Task: estimate the r²SCAN result for Au substituting for Cu (site 1 of 3) in Ca2Cu4Ga3Si (space group P-4m2) (25% Au).
Answer: unit-cell parameter a 4.169 Å, c lattice constant 10.20 Å, average distance from the dopant site to its 4 nearest neighbors 2.532 Å and relative change in volume per atom 3.883 %

Task: estimate the r²SCAN result for P substituting for N (next to 2 Fe) in Ca2FeN2 (space group C2/m) (1 in 12) (remark: not the ground state; doubtful: the run may have ended in a false, metastable or unconverged electronic or spin state).
Answer: unit-cell parameter a 10.99 Å, unit-cell edge length b 4.974 Å, c lattice constant 7.022 Å, average distance from the dopant site to its 2 nearest neighbors 2.135 Å and relative change in volume per atom 5.449 %

Task: estimate the r²SCAN result for a tin-for-aluminum substitution (SnAl) (next to 6 Al, 1 Pt and 7 Rh) in monoclinic Rh5PtAl6 (space group C2/m) (1/18 substitution).
Answer: unit-cell parameter a 4.138 Å, unit-cell edge length b 12.40 Å, c lattice constant 6.378 Å, average distance from the dopant site to its 14 nearest neighbors 2.831 Å and relative change in volume per atom 1.646 %

Task: estimate the GGA-PBEsol result for CaPSe3 (space group P21/c).
Answer: unit-cell parameter a 6.817 Å, unit-cell edge length b 7.446 Å, c lattice constant 11.45 Å, theoretical density 4.256 g/cm3, mean nearest-neighbour distance 2.355 Å and ∠(a, c) of the conventional cell 124.2 deg
Experiment gives CaPSe3 (P21/c) a = 6.859 Å (single crystal, single-crystal X-ray diffraction, on the paper's own axes).